Calculated properties

Ga1 Mg1 N4 Sc1 Sn1 (space group Pm), +3.6% biaxial strain parallel to (100), zero out-of-plane strain / HSE06+D3(BJ)-ATM / calculated lowest direct bandgap 2.092 eV
Ga3AlN4 (space group P-43m), +1.6% biaxial strain in the (001) plane / GW (G0W0@PBE) / calculated lowest direct bandgap 3.416 eV; vs experimental value: Ga3AlN4 (alloy, P63mc): band gap = 3.95 eV (film, 106 nm, 300 K, spectroscopic ellipsometry)
TaNbC2 (space group Cm), -1% uniaxial strain along [001] / PBE / N(E) within ~0.4 eV of E_F 0.327 states/eV per atom
GeSiO4 (space group P63), +3% uniaxial strain along [0001], other dimensions held / PBEsol (remark: doubtful) / m_h* (harmonic average over directions) 2.129 m₀
Co3 Fe1 (space group Pm-3m), cell parameters taken from Pt3Fe / SevenNet-l3i5 (machine-learned potential) / longitudinal wave speed c_L in a polycrystal 4.397 km/s / polycrystalline transverse sound velocity 2.086 km/s / Debye temperature from elastic wave velocities 284.6 K
ordered Mg2Sn0.5Si0.5O4 (space group F-43m) / PBE+D3(BJ) / V/N 10.5 Å³ per atom
Br1 Cl1 F2 Pb2 (space group P4mm), ε_[100] = +1.5%, uniaxial / PBE / calculated lowest direct bandgap 3.008 eV
Ni4MgPb (space group P-6m2), at 10 GPa / PBEsol / V/N 12.7 Å³ per atom
Cu1 O1 (space group P6_3/mmc) / r2SCAN / V/N 12.7 Å³ per atom; vs experimental value: Cu1 O1 (C2/c): volume = 9.85 Å³/atom (diffraction)
ordered In0.5Ga0.5AlSe3 (space group Cm) / r2SCAN (remark: doubtful) / m_h* (harmonic average over directions) 0.735 m₀
Nb1 O4 Sc1 (space group Pmn2_1), ε_[001] = -3%, uniaxial / PBEsol / V/N 11.2 Å³ per atom
Al1 Pt3 (space group Pm-3m), +1.6% (001) biaxial strain / PBEsol / N(E) within ~0.2 eV of E_F 0.688 states/eV per atom / Fermi velocity averaged over the Fermi surface 3.784 10⁵ m/s / strain energy 7.332 meV atom⁻¹ / avg. in-plane stress (+ = tension) 4.774 GPa
Ag1 Li1 S6 Ta2 (space group Cmmm), under 6 GPa / revTPSS / N(E) within ~0.2 eV of E_F 0.188 states/eV per atom
Cu1 Li3 O3 (space group P4_2/mnm), +1.5% (001) biaxial strain / PBE (remark: doubtful) / calculated lowest direct bandgap 1.228 eV
Cu1 Ga2 Zr1 (space group P4/nmm) / PET-MAD-S 1.6 (machine-learned potential) (remark: without LO-TO splitting) / ω_max(Γ) 252 cm-1
ordered Mg0.25Hg0.25Zn0.5Te (space group P-4m2) / PBE / lowest zone-centre optic mode frequency (negative when imaginary) 26.88 cm-1
ordered Ba0.5Sr0.5ZnGe (space group P-6m2) / LAK / calculated band gap 0.00 eV
Al2 Bi1 La1 O6 (space group R32) / MACE-MPA-0 (machine-learned potential) / lowest zone-centre optic mode frequency (negative when imaginary) -104.5 cm-1
C1 Hf5 N5 Ta1 (space group P3m1) / PET-OMAD-S (machine-learned potential) / K_0 261 GPa
C1 Ge7 Ti8 (space group F-43m) / PBEsol / calculated band gap 0.00 eV
GeO (space group Pnma) / rev-vdW-DF2 / mass per unit volume 4.567 g cm⁻³ / average distance from each atom to its closest neighbor 1.940 Å / unit-cell edge length a 9.096 Å / lattice constant b 3.031 Å / lattice parameter c 4.675 Å / ⟨d_NN⟩ (O site, 3-fold coordination) 1.960 Å
rocksalt AgCl (space group Fm-3m), ε_[001] = +3%, uniaxial / r2SCAN+D4 / lowest zone-centre optic mode frequency (negative when imaginary) 84.03 cm-1 / mean high-frequency relative permittivity 4.537; vs experimental value: unstrained AgCl (Fm-3m): electronic permittivity = 4
Ge1 O6 Si2 (space group C2), -3% (001) biaxial strain / vdW-DF2 / strain energy 7.358 meV atom⁻¹ / avg. in-plane stress (+ = tension) -3.145 GPa
thortveitite-type Y2Si2O7 / GW (G0W0@PBE) / calculated band gap 6.95 eV